Task: estimate the DFT-PBEsol result for stannite Ag$_2$ZnSnTe$_4$.
Answer: computed energy gap 0.0 eV

Q: What does DFT-r2SCAN give for CdZn3S4 (Amm2) (+1.6% biaxial strain in the (001) plane)?
A: The V/N is 21 Å³ per atom.

Q: What does DFT-r2SCAN give for MgGeP$_2$ (I$\bar{4}$2d)?
A: The a-axis lattice constant is 5.757 Å, the unit-cell edge length c is 10.62 Å, the theoretical density is 3.000 g cm⁻³, the average nearest-neighbor distance is 2.382 Å and the average nearest-neighbor distance around Mg (CN = 4) is 2.536 Å.
Measurements on MgGeP2 (sphalerite, F-43m) find a density of 2.92 g/cm³ (298 K, X-ray).

Task: estimate the r2SCAN+D3(BJ) result for CGa$_4$Cl$_6$O (R3m).
Answer: theoretical density 2.850 g cm⁻³, average nearest-neighbor distance 1.986 Å, a-axis lattice constant 12.21 Å, unit-cell edge length c 7.030 Å and average Ga-site bond length (first coordination sphere) 2.239 Å

Task: estimate the DFT-PBEsol result for MgRhZn (P-62m).
Answer: V/N 16 Å³ per atom

Q: What does PBEsol+SOC give for ZrTiVS$_6$ (P3m1)?
A: The density of states within about 0.2 eV of the Fermi energy is 0.251 states/eV per atom, the maximum local spin moment is 1.096 μ_B and the magnitude of the largest atomic orbital magnetic moment is 0.012 μ_B.

Q: What does DFT-PBEsol give for In$_2$AlGaN$_3$As (Cm)?
A: The density of states within about 0.4 eV of the Fermi energy is 0.136 states/eV per atom and the highest Γ-point phonon frequency of the simulation cell is 578.5 1/cm.

Task: estimate the DFT-r2SCAN result for B$_2$NP (R3m) (under biaxial strain of +1.5% in the (0001) plane).
Answer: V/N 9 Å³ per atom

Task: estimate the DFT-PBEsol result for KSnAs (P3m1).
Answer: lowest optical phonon frequency at Γ (imaginary shown as negative) 88.69 1/cm

Q: What does DFT-PBEsol give for Cu$_2$MgGeTe$_4$ (I$\bar{4}$) (remark: without LO-TO splitting)?
A: The highest optical phonon frequency at Γ is 260 1/cm.

Q: What does DFT-PBEsol give for Pb$_3$CdTe$_4$ (Pmmm)?
A: The θ$_D$ from the mean sound velocity is 177.5 K.

Q: What does DFT-HSE06 give for Sr$_2$MgSe$_3$ (Immm) (using the Ca$_2$MgSe$_3$ cell parameters)?
A: The computed energy gap is 2.8 eV.

Q: What does rVV10 give for HfTi$_2$Se$_6$ (R$\bar{3}$)?
A: The bulk elastic modulus is 37 GPa.

Task: estimate the DFT-PBEsol result for LuAuSi (P6$_3$mc) (using the LaAuSi cell parameters).
Answer: ρλ along the c-axis 20.46 10⁻¹⁶ Ω m²

Q: What does DFT-PBEsol give for AgIrCuAl3 (P2/m)?
A: The room-temperature resistivity is 15 micro-ohm cm.

Task: estimate the optPBE-vdW result for KHCl$_2$ (R$\bar{3}$m).
Answer: V/N 31 Å³ per atom

Task: estimate the DFT-HSE06 result for Ca$_2$MgN$_2$ (C2/m) (under biaxial strain of -1% in the (001) plane).
Answer: maximum distance from Ca to its first-shell neighbors 3.033 Å and out-of-plane strain ε$_⊥$ for the (001) orientation 0.693 %

Task: estimate the M05-2X result for BaSiO$_3$ (R$\bar{3}$m) (-4.5% axial strain along [1$\bar{1}$00] at fixed cross-section).
Answer: computed E$_g$^dir 9.860 eV

Task: estimate the SG4 result for CuAsTe (Pmn21).
Answer: density of states within about 0.2 eV of the Fermi energy 0.402 states/eV per atom

Q: What does DFT-PBEsol give for ordered CdI$_{0.5}$Cl$_{2.5}$ (C2)?
A: The E$_f$ is -0.9 eV per atom.

Task: estimate the TASK result for HfZrS$_3$Se (Pm).
Answer: harmonic mean of the directional hole effective masses 0.391 m_e

Task: estimate the PET-MAD-S 1.6 (machine-learned potential) result for Ga$_2$BAs$_3$ (Imm2) (using the Ga$_2$BP$_3$ cell parameters) (remark: without LO-TO splitting).
Answer: highest optical phonon frequency at Γ 698 1/cm

Task: estimate the DFT-r2SCAN result for Fe$_2$PtPd (Cmmm).
Answer: density of states within about 0.2 eV of the Fermi energy 0.596 states/eV per atom, Fermi-surface average of v$_F$ 4.702 10⁵ m/s, spin polarization around the Fermi energy -60.31 %, shear modulus (VRH average) 82.81 GPa, Young's modulus E in the Hill approximation 218.1 GPa and maximum local spin moment 3.284 μ_B

Task: estimate the DFT-PBEsol result for WN (Cm).
Answer: V/N 11 Å³ per atom
In the lab, WN (P-6m2) shows a volume of 10.23 Å³/atom (diffraction).

Q: What does DFT (LDA) give for Y$_2$ZrZn (P4mm)?
A: The E$_f$ is -0.1 eV per atom.

Task: estimate the DFT-HSE06 result for HfZr2Co3Zn3In3 (Imm2).
Answer: E$_f$ 0.0 eV per atom

Q: What does DFT-PBEsol give for Mo$_3$Rh$_2$Pt (P$\bar{6}$m2)?
A: The E$_f$ is -0.1 eV per atom.

Q: What does vdW-DF give for LaIr2Ga2 (I4/mmm)?
A: The E$_f$ is -0.7 eV per atom.

Task: estimate the SG4 result for NbAuLi (Cmme).
Answer: V/N 16 Å³ per atom

Task: estimate the DFT-PBEsol result for LaNi$_2$Al$_3$ (P6/mmm) (remark: without LO-TO splitting).
Answer: highest optical phonon frequency at Γ 431 1/cm

Task: estimate the BLYP result for LiCuGa$_2$Se$_4$ (I$\bar{4}$2m) (remark: doubtful: it includes the strain energy of another functional's geometry).
Answer: E$_f$ -0.7 eV per atom

Task: estimate the DFT-r2SCAN result for Ni$_6$InSb (P$\bar{6}$m2).
Answer: lowest optical phonon frequency at Γ (imaginary shown as negative) 99.93 1/cm